We ran DFT-PBEsol on Nb₃Au₂ (No. 139) (-3% uniaxial strain along [001]) and found that its volume is 17 Å³ per atom. Experiment gives unstrained Nb3Au2 (I4/mmm) a volume of 17.34 Å³/atom (diffraction). We ran PBEsol+DMFT on SrRhIrGe₂ (No. 119) (+0.5% biaxial strain in the (110) plane) and found that its largest lasting moment of a d shell in the paramagnet is 0.033 μB, its largest instantaneous moment of a d shell is 1.154 μB and its mass enhancement of the quasiparticles is 1.024. We ran MS0 on CaAu₂Sn₇ (No. 139) (+1.5% uniaxial strain along [001]) and found that its density of states within about 0.2 eV of the Fermi level is 0.406 states/eV per atom. We ran DFT-HSE06 on Cu₂ZnSiS₃Te (No. 38) (Cm order with 42% unlike pairs) (remark: doubtful: it includes the strain energy of another functional's geometry) and found that its energy relative to the Cm order with 50% unlike pairs is 11.18 meV/atom. We ran DFT (LDA) on ordered PbS₀.₇₅Se₀.₂₅ (No. 25) (remark: doubtful: it includes the strain energy of another functional's geometry) and found that its formation energy is -0.5 eV per atom. When SmIn₂O₄Cl (No. 123) is calculated with SevenNet-l3i5 (machine-learned potential) (remark: without LO-TO splitting), the highest zone-center phonon is 537 cm⁻¹. When Hf₃S₄SeTe (No. 156) (+1.6% biaxial strain in the (0001) plane) is calculated with DFT (LDA), the density of states within about 0.2 eV of the Fermi level is 0.187 states/eV per atom. When Ca2ZrS2Se2 (I4/mmm) (at 3 GPa) is calculated with DFT-r2SCAN, the change in volume is -4.376 %.